First-principles data

H4 Mg1 Sr1 [P4/mmm] by DFT-PBE -> average volume per atom 12.6 Å³/atom
4H-Ge [P63/mmc] by MS2 -> average volume per atom 23.0 Å³/atom [experiment: Ge (Fd-3m): volume = 22.64 Å³/atom (298 K, diffraction)]
Ge3 Hf3 N8 [P$\bar{6}$], biaxially strained by +1% in the (0001) plane by PET-OMat-S (machine-learned potential) -> average volume per atom 15.1 Å³/atom
Nb [Im-3m] by WC -> average volume per atom 17.6 Å³/atom [experiment: volume = 18.07 Å³/atom (diffraction)]